Calculated properties

Compound, Space group, experiment, Functional, Remark, Calculated band gap [eV]
FeGa2Se4, "P-3m1, no. 164", -, HSE, -, 1.22
ordered Ga0.875Al0.125As, "F-43m, no. 216", -, HSE, -, 1.41
In2TeSe, R3m, -, DD-RSH-CAM with spin-orbit coupling, -, 0.94
Heusler Co2MnSb, -, -, r²SCAN, -, 0.00
In2SnTe, "I-42d, no. 122", -, HSE, without spin-orbit coupling, 0.23
Ba3MgSn3, "Cmcm, no. 63", -, r²SCAN, -, 0.00
CaAsP2, P-1, -, HSE, -, 0.36
Li2In2SiS6, "Cc, no. 9", band gap = 3.61 eV (powder), DD-r2SCANH with spin-orbit coupling, -, 3.94
K2PdC2, "P-3m1, no. 164", "optical gap = 2.55 eV (at the absorption edge's inflection point, at an unstated temperature, by diffuse reflectance, on a powder)", HSE, -, 2.29
HfZr4O, "Cc, no. 9", -, r²SCAN, -, 0.00
tetragonal Sr2ZnMoO6, -, "band gap = 2.7 eV (powder, diffuse reflectance)", HSE, -, 3.63
Cd4ZnTe5, I-4, "Cd0.8Zn0.2Te (alloy, F-43m): optical gap = 1.57 eV (300 K, transmission cut-on energy, optical transmission)", HSE, -, 1.63
Ba2HfO4, I4/mmm, -, HSE, -, 4.85
Cs5Ga3Se7, "C2/m, no. 12", -, an optimally tuned hybrid with spin-orbit coupling, -, 4.18
LiCa3Si2N5, "C2/c, no. 15", -, DD-r2SCANH, -, 4.40
Cs2Sb4S7, C2/c, -, HSE, -, 2.27
AlAsO3, "R-3, no. 148", -, G0W0 with spin-orbit coupling, -, 6.49
Sm2MnTiO6, P21/c, -, r2SCAN+U, 4f levels left out, 2.17
PbTi2O5, "Pmmn, no. 59", -, HSE, -, 4.07
LaAu11Al, "C2/m, no. 12", -, r²SCAN, -, 0.00
TbCuAs2, P4/nmm, -, r²SCAN, 4f levels left out, 0.00
ordered Ga0.75Al0.25Sb, "P-43m, no. 215", -, HSE, -, 1.06
RePd, "P4/mmm, no. 123", -, r²SCAN, -, 0.00
MgIn2GeN4, "Pmn21, no. 31", -, HSE, -, 2.22